{"compound": "CaNiGa4", "space_group": "Cmcm", "system": "(112) surface", "method": "DFT (r2SCAN)", "remark": "on (112), next to Ni", "dissociation barrier of adsorbed H2 (r2SCAN) [eV]": 0.02}
{"compound": "MgGa2SiN4", "space_group": "Pmn21", "system": "carriers: holes", "method": "hybrid DFT (HSE06)", "mh* in the lightest direction (HSE06) [m0]": 0.89, "largest principal hole effective mass (HSE06) [m0]": 1.66, "assured hole density-of-states effective mass (HSE06) [m0]": 1.09, "HSE06 hole complexity factor": 1.1, "assured p-type complexity factor at the HSE06 level": 1.0, "smallest HSE06-calculated vertical energy distance from the hole band to the next band near the VB edge [eV]": 0.05}
{"compound": "tetragonal CaCuF4", "space_group": "I4/mcm", "method": "r²SCAN+U+rVV10", "net magnetization [μ_B/atom]": 0.0}
{"compound": "orthorhombic Ni6SiB2", "space_group": "Immm", "system": "O at an interstitial site", "method": "DFT (r2SCAN)", "binding energy of a single interstitial O atom [eV]": -0.54, "change in cell volume induced by one extra oxygen atom [Å3]": 9.8, "net spin moment change of the simulation cell after inserting one oxygen atom [μB]": 0.00}
{"compound": "orthorhombic Ca23ZnSn4O32", "space_group": "Cmmm", "method": "DFT (PBEsol)", "crystallographic density Dx [g/cm³]": 3.89, "signed distance to the hull of all other phases (positive above) [meV/atom]": 26}
{"compound": "TiB", "space_group": "Pnma", "method": "DFT (r2SCAN)", "V/N [Å³/atom]": 11, "experiment": "volume = 10.67 Å³/atom (diffraction)"}
{"compound": "monoclinic Ca7SnGe16O40", "space_group": "Cm", "system": "pH: 7", "method": "a Pourbaix diagram (r²SCAN, with tabulated energies of ions and oxides)", "thermodynamic driving force for aqueous decomposition at pH 7 and a potential of 1.23 V [eV atom⁻¹]": 0.14, "atomic fraction lost to dissolution or gas evolution at pH 7 and 1.23 V (excluding O and H) [%]": 96, "volume of oxygen-bearing solid decomposition products relative to the original volume at 1.23 V and pH 7": 0.1}
{"compound": "olivine-type Mg2GeS4", "system": "Zn substituting for Ge", "method": "r²SCAN, against HSE06's band edges", "donor level below the CBM [eV]": 2.79, "depth of the defect's deepest level from the nearer band edge [eV]": 1.59}
{"compound": "orthorhombic ZrCoSi3", "space_group": "Cmmm", "method": "DFT (r2SCAN)", "compression modulus [GPa]": 163}
{"compound": "orthorhombic Y3Mg2Os", "space_group": "Cmmm", "method": "DFT (r2SCAN)", "shear elastic modulus [GPa]": 32, "Young's modulus (Y) [GPa]": 80}
{"compound": "orthorhombic Hg2CdTe2S (110) surface", "space_group": "Cmc21", "method": "r²SCAN+rVV10", "specific surface energy [J/m²]": 0.3}
{"compound": "Ti3PtN", "space_group": "Cmcm", "method": "DFT (r2SCAN)", "surface energy weighted by Wulff facet area fractions [J/m²]": 2.148, "dominant facet family's share of the equilibrium crystal shape (ECS) area [%]": 41, "flatness of the Wulff polyhedron": 1.04, "elongation of the Wulff shape": 1.05, "Wadell sphericity of the Wulff polyhedron": 0.93, "nanoparticle formation energy (size 5 nm) [eV atom⁻¹]": -1.082}
{"compound": "tetragonal Fe47CuGe16", "space_group": "I4/mmm", "method": "DFT (r2SCAN)", "computed band gap [eV]": 0.0}
{"compound": "trigonal HgIn4Te3", "space_group": "P-3m1", "method": "hybrid DFT (HSE06)", "computed band gap [eV]": 0.0}
{"compound": "orthorhombic ZrRh", "space_group": "Cmcm", "method": "DFT (r2SCAN)", "compression modulus [GPa]": 173}
{"compound": "rhombohedral NaInSe2", "space_group": "R-3m", "method": "derived from HSE06, and from the study of self-trapping (r²SCAN, with the carrier's self-interaction removed), with any spin-orbit correction", "computed Eg (incl. any SOC shift) − STH level depth [eV]": 1.32}